First-principles data

Cr4InGeC2 [P-6m2]
functional: r²SCAN
ΔEf: 0.0 eV/atom

Mn2PaO6 [I4/mmm]
functional: r²SCAN
average spin moment per Mn atom including induced moments: 3.43 μB

La2Ni4AgGe3 [P-4m2]
functional: r²SCAN
CIE L*: 77
CIELAB red-green coordinate a*: 1
CIE 1976 b* coordinate: 10
C*: 10

RbTi2Cl7 [P21/m]
functional: r2SCAN+U+rVV10
distance between the nearest titanium and chlorine atoms: 2.27 Å
distance between the nearest rubidium and chlorine atoms: 3.47 Å

C3H5CdNO2S [P2_12_12_1]
functional: r2SCAN with spin–orbit coupling
spin splitting of the valence band: 4 meV
CB spin splitting: 0.00 meV

Ag3InF7 [Cm]
functional: HSE
calculated direct band gap: 0.56 eV

K2MoO2(P2O7) [C2/c]
functional: r2SCAN shifted to the HSE06 gap
static refractive index n(0): 1.71
ε∞: 2.92
real refractive index (589 nm): 1.74
birefringence in the long-wavelength limit: 0.023
birefringence value (Δn) at λ = 589 nm: 0.020
Abbe number: 30

YPtZn2Al [Imm2]
functional: r²SCAN
hyperbolic spectral bandwidth Δ(ħω): 0.00 eV
average interband contribution to Im(ε) in the 800–2500 nm range: 38

GdZnAl [P6_3/mmc]
functional: r²SCAN
Gd 5d PDOS per atom integrated over occupied states: 2.5
band center ε_5d − EF of occupied Gd states: -2.08 eV
Gd 4f PDOS per atom integrated over occupied states: 7.0
band center ε_4f − EF of occupied Gd states: -5.28 eV
Zn 3d PDOS per atom integrated over occupied states: 9.9
band center ε_3d − EF of occupied Zn states: -7.34 eV

SrTeS3 [P2_1/m]
functional: r2SCAN+rVV10
cell volume per atom: 25 Å^3/atom

Hf2C [Fd-3m]
functional: r²SCAN
reflection dip wavelength λ_dip: 550 nm
reflectivity at the dip: 46 %

TaHPo2 [R3m]
functional: r2SCAN+rVV10
calculated minimum vertical band gap in the presence of SOC: 1.12 eV

Ta5Nb2W [Pbam]
functional: r²SCAN
plasma energy: 3.70 eV
Fermi velocity vF (rms): 3.10 ×10⁵ m/s
resistivity–mean free path product (ρλ): 12.5 ×10⁻¹⁶ Ω m²
smallest principal plasma frequency: 3.53 eV
maximum plasma energy ħω_p: 3.85 eV
resistivity–mean free path product along the best axis: 11.4 ×10⁻¹⁶ Ω m²

RbCuZrTe2S [Cmcm]
functional: r2SCAN+rVV10
avg. Bader vol. (Rb): 26.4 Å³
avg. Bader vol. (Cu): 13.9 Å³
avg. Bader vol. (Zr): 14.2 Å³
avg. Bader vol. (Te): 40.2 Å³
avg. Bader vol. (S): 26.1 Å³

Y2NiB4O10 [P2_1/c]
functional: r2SCAN+U
density-of-states mass of conduction electrons: 18 m_0
effective density of states for electrons at T = 300 K: 1.9e+21 cm^-3
spacing of the two lowest conduction bands in the spin channel of the CBM: 0.00 eV
exchange splitting between the conduction band minima of the two spin channels: 1.39 eV
hole effective mass mh*: 6.0 m_0
valence-band density-of-states effective mass: 4.3 m_0

Sr2MnPt4Sn3 [P-4m2]
functional: r²SCAN
distance between the nearest platinum and tin atoms: 2.64 Å
distance between the nearest manganese and platinum atoms: 2.66 Å
distance between the nearest strontium and platinum atoms: 3.48 Å

PdCu3Au2 [Cmmm]
functional: r²SCAN
Pd 4d PDOS per atom integrated over occupied states: 9.5
band center ε_4d − EF of occupied Pd states: -2.72 eV
Cu 3d PDOS per atom integrated over occupied states: 9.8
band center ε_3d − EF of occupied Cu states: -2.41 eV
Au 5d PDOS per atom integrated over occupied states: 9.7
band center ε_5d − EF of occupied Au states: -4.87 eV

CaYGa2 [P4/mmm]
functional: r²SCAN
CIE L*: 83
CIELAB red-green coordinate a*: -1
CIE 1976 b* coordinate: -4
C*: 4

CsGdMnTe3 [Cmcm]
functional: r2SCAN+rVV10
calculated E_gap: 1.7 eV

NaFeP2O7 [P21/c]
functional: r2SCAN+U
convex hull distance ΔE_hull: 0.0 meV atom⁻¹
mass density: 3.25 g/cc

Y5PdAl4 [P4/mmm]
functional: r²SCAN
R(450 nm): 56 %
R(550 nm): 59 %
R(633 nm): 60 %
R(650 nm): 60 %

C6H12Ga4O18P6 [P-1]
functional: r2SCAN+rVV10
B/G: 1.60
longitudinal wave speed cL: 5.16 km/s
sound velocity vT (shear mode): 3.01 km/s
vm: 3.34 km/s
TD: 452 K
minimum lattice thermal conductivity: 1.3 W m⁻¹ K⁻¹

HfFe2Pd8 [C2/m]
functional: r²SCAN
N(EF) with SOC: 0.55 per eV per atom

NaInCr2O8·2H2O [C2/m]
functional: r²SCAN
shear modulus G: 20.9 GPa
Young's modulus of elasticity: 54.2 GPa
Poisson's ratio: 0.30
mass density: 3.30 g/cc
bulk modulus (K): 39.8 GPa
elastic anisotropy index Aᵁ: 1.6

Ca3Np2PuN6 [C2/m]
functional: r²SCAN
mean Bader charge on calcium atoms: 1.45 e
mean Bader charge on neptunium atoms: 2.05 e
mean Bader charge on plutonium atoms: 1.92 e
mean Bader charge on nitrogen atoms: -1.73 e

Cs2MnVSe4 [Fddd]
functional: r2SCAN+rVV10
avg. Bader vol. (Cs): 38.9 Å³
avg. Bader vol. (Mn): 14.7 Å³
avg. Bader vol. (V): 11.1 Å³
avg. Bader vol. (Se): 40.2 Å³

C12H12Cl4CuN2 [P-1]
functional: r2SCAN+rVV10
convex hull distance ΔE_hull: 183 meV atom⁻¹
cohesive energy per atom: 4.71 eV/atom
mass density: 1.88 g/cc

Nb2O2(SO4)3 [Pna2_1]
functional: r²SCAN
B/G: 1.74
longitudinal wave speed cL: 4.73 km/s
sound velocity vT (shear mode): 2.70 km/s
vm: 3.00 km/s
TD: 374 K
minimum lattice thermal conductivity: 0.99 W m⁻¹ K⁻¹

Zn7P10 [Fdd2]
functional: r²SCAN
B/G: 1.60
longitudinal wave speed cL: 5.78 km/s
sound velocity vT (shear mode): 3.37 km/s
vm: 3.74 km/s
TD: 425 K
minimum lattice thermal conductivity: 1.0 W m⁻¹ K⁻¹

CaMnB4 [Cmmm]
functional: r²SCAN
bulk modulus B: 168 GPa

schafarzikite (FeSb2O4)
functional: r2SCAN+U
band gap pressure coefficient: -94.6 meV/GPa
calculated derivative of the band gap with respect to ln V: 5.11 eV
calculated direct band gap deformation potential ∂Eg,dir/∂ln V: 5.11 eV
d ln M/d ln V: 0.05
bulk modulus (K): 54.1 GPa
measured: bulk modulus = 49 GPa (298 K, high-pressure X-ray powder diffraction)

Na2Tl2B10O17 [C2/c]
functional: r²SCAN
11 component of the elastic stiffness tensor in Voigt notation: 61.2 GPa
12 component of the elastic stiffness tensor in Voigt notation: -7.8 GPa
13 component of the elastic stiffness tensor in Voigt notation: 24.6 GPa
22 component of the elastic stiffness tensor in Voigt notation: 94.4 GPa
23 component of the elastic stiffness tensor in Voigt notation: 4.9 GPa
33 component of the elastic stiffness tensor in Voigt notation: 74.2 GPa